Computed values

r2SCAN meta-GGA run on KTbCr2O8 [P212121, no. 19] finished: volume per atom = 14.7 Å^3/atom
r2SCAN meta-GGA run on Sc6Ag5 [Immm] finished: electronic density of states at the Fermi level N(E_F) = 0.76 per eV per atom
HSE06 hybrid DFT run on AlSnO(BO3) [Pnma] finished: calculated bandgap = 3.66 eV; vs experiment: band gap 3.73 eV (powder, UV/Vis diffuse reflectance)
r2SCAN meta-GGA run on Sc2PtAg [P4/mmm, no. 123] finished: ε_1 at 633 nm = -5.3, Im(ε) at 633 nm = 6.9
r2SCAN meta-GGA run on Cr8Ir [I4/mmm, no. 139] finished: DOS at E_F with SOC = 0.67 per eV per atom, binding energy per atom relative to free atoms (SOC included) = 3.81 eV/atom
r2SCAN meta-GGA run on AgRuO3 [R-3] finished: in-plane (ab) electron effective mass = 5.5 mₑ, electron effective mass along c = 3.3 mₑ
r2SCAN meta-GGA run on Ce2PuN4 [Pbam] finished: calculated bandgap = 0.14 eV
r2SCAN+U run on Mn2VO6 [P42/mnm] finished: net spin moment = 0.78 Bohr magnetons per atom
r2SCAN+U run on Cu3V2F12·12H2O [P-1, no. 2] finished: electron density-of-states effective mass = 15 mₑ, N_C (300 K) = 1.5e+21 per cm³, energy difference from the first conduction band to the next with the same spin = 0.00 eV, E_CBM(opposite spin) − E_CBM = 2.24 eV, effective hole mass = 15 mₑ, valence-band density-of-states effective mass = 9.2 mₑ
r2SCAN meta-GGA run on Cu2NiSi [P4/mmm] finished: plasma energy = 7.09 eV, RMS Fermi velocity = 7.11 ×10⁵ m/s, ρλ = 7.12 ×10⁻¹⁶ Ω m², smallest intraband plasma frequency = 6.37 eV, maximum plasma frequency = 7.43 eV, electrical resistivity times electron mean free path (ρ·λ) for transport along the best axis = 6.85 ×10⁻¹⁶ Ω m²
r2SCAN meta-GGA run on La2MgGaN [P4/mmm] finished: La 5d PDOS per atom integrated over occupied states = 2.0, band center ε_5d − E_F of occupied La states = -2.08 eV, La 4f PDOS per atom integrated over occupied states = 0.2, band center ε_4f − E_F of occupied La states = -1.81 eV, Ga 4s PDOS per atom integrated over occupied states = 1.3, band center ε_4s − E_F of occupied Ga states = -5.66 eV
r2SCAN meta-GGA run on CaGaIrO6 [P-31c, no. 163] finished: modulus of rigidity (G) = 44.3 GPa, E = 117 GPa, Poisson's ratio (μ) = 0.32, ρ_calc = 5.86 g/cm³, bulk modulus B = 97.9 GPa, universal elastic anisotropy (A_U) = 1.3